Simulation summary

mBEEF predicts that CrAuS₂ (R3̄m) (-2% biaxial strain in the (10-10) plane) has a net moment of 0.00 μB per atom.
GGA-PBEsol gives V₅Nb (Cmmm) a bulk modulus of 190 GPa.
GGA-PBEsol predicts that AlScCO (P6₃mc) (-0.8% uniaxial strain along [1-100]) has a volume of 11.5 Å³ per atom. Experiment gives unstrained AlScCO (R-3m) a volume of 11.55 Å³/atom (293 K, diffraction).
MS-B86bl predicts that HfZr2N2 (Immm) has a volume of 14.4 Å³ per atom.
HSEsol gives Cu₃Ga (Pm3̄m) a density of states within about 0.2 eV of the Fermi level of 0.228 states/eV per atom and a mean Fermi velocity of 13.52 10⁵ m/s.
GGA-PBEsol gives Zn₄SeS₂Te (Cm) (remark: doubtful) a static permittivity of 10.2.
GGA-PBEsol predicts that CsRbSbF5 (Amm2) (-0.8% biaxial strain in the (100) plane) has a volume of 20.2 Å³ per atom.
r²SCAN gives Zn₂MgSrF₈ (Cmmm) (+2.4% biaxial strain in the (001) plane) a lattice constant a of 6.853 Å, a lattice constant b of 7.200 Å, a lattice constant c of 6.532 Å, a density of 4.067 g/cm³, a mean distance to the nearest neighbour of 2.062 Å and a shortest distance from Zn to its first shell of neighbours of 2.008 Å.
r2SCAN+rVV10 predicts that Ag₈Ni (I4/mmm) has a volume of 16.2 Å³ per atom.
HSE06+D3(BJ) gives GeSiC2 (P-6m2) (+0.5% uniaxial strain along [11-20]) a calculated band gap of 2.07 eV.
GGA-PBEsol gives TiZrTa₂N₄ (Cmmm) a volume of 10.5 Å³ per atom.
r²SCAN predicts that NbVB8 (C2/m) has an energy of formation of -0.18 eV per atom.